First-principles data

1. FrMnMo2O8 in C2/m: r²SCAN+U sizes of spin moments (with spin-orbit coupling, Mn) 3.33 μB
2. BaCaNi in P21/m: r²SCAN+rVV10 states at the Fermi level 0.57 per eV per atom
3. Ag5BiF8 in I-4m2: DFT-HSE06 calculated least direct gap 3.53 eV, calculated band gap with spin-orbit coupling 3.01 eV, calculated least direct gap with spin-orbit coupling 3.44 eV
4. MgTi4Ir5 in P4/mmm: DFT-r2SCAN elastic constant (C11) 383 GPa, elastic constant (C12) 114 GPa, elastic constant (C13) 156 GPa, elastic constant (C33) 259 GPa, elastic constant (C44) 91.9 GPa, elastic constant (C66) 87.4 GPa
5. Ti5Pd5Pt2 in C2/m: DFT-r2SCAN mean interband ε2 from 800 to 2500 nm 43
6. SRO (SrRuO3) in Cm: DFT-r2SCAN gap slope with pressure -8.9 meV/GPa, calculated gap slope with log volume 1.09 eV, calculated least direct gap slope with log volume -0.32 eV, log moment slope with log volume 1.18, hydrostatic bulk modulus 123 GPa; vs measured: SrRuO3 (Pnma): bulk modulus 171.5 GPa (polycrystal, speeds of sound)
7. LaFeNiP2 in I-4m2: r²SCAN + spin-orbit coupling magnetic anisotropy constant -0.71 MJ/m³, magnetic anisotropy energy -0.36 meV per magnetic atom
8. C12H17PS in P1: r²SCAN + spin-orbit coupling valence spin splitting 5 meV, conduction spin splitting 0.00 meV
9. MnNbCl6 in C2/c: r²SCAN+U+rVV10 mean Bader basin volume (Mn) 11.1 Å³, mean Bader basin volume (Nb) 12.1 Å³, mean Bader basin volume (Cl) 29.2 Å³
10. V7S8 in C2: DFT-HSE06 calculated least direct gap 1.07 eV
11. Y3ZnC in Pm-3m: DFT-r2SCAN mean Bader charge (Y) 1.53 e, mean Bader charge (Zn) -2.15 e, mean Bader charge (C) -2.43 e
12. Y2ScTe4 in C2/m: r²SCAN+rVV10 sizes of spin moments (with spin-orbit coupling, Sc) 0.29 μB
13. SrBe2AsP in I4mm: r²SCAN + spin-orbit coupling valence split off energy 0.21 eV, valence spin splitting 0.00 meV, conduction spin splitting 0.00 meV
14. Ca2LaCu9 in R-3m: DFT-r2SCAN shear modulus 29.5 GPa, Young's modulus 79.5 GPa, Poisson ratio 0.35, density 6.74 g/cm³, hydrostatic bulk modulus 85.6 GPa, universal anisotropy index 0.31
15. Nb3SnH2 in Ama2: DFT-r2SCAN electrons per atom (filled shells, H 1s) 1.0, band centre from the Fermi level (filled shells, H 1s) -7.46 eV
16. La2Ag4Zn3Ga in P-4m2: DFT-r2SCAN electrons per atom (filled shells, Zn 3d) 10, band centre from the Fermi level (filled shells, Zn 3d) -7.43 eV, electrons per atom (filled shells, Ga 4s) 1.4, band centre from the Fermi level (filled shells, Ga 4s) -6.27 eV, electrons per atom (filled shells, Ga 4p) 2.7, band centre from the Fermi level (filled shells, Ga 4p) -2.38 eV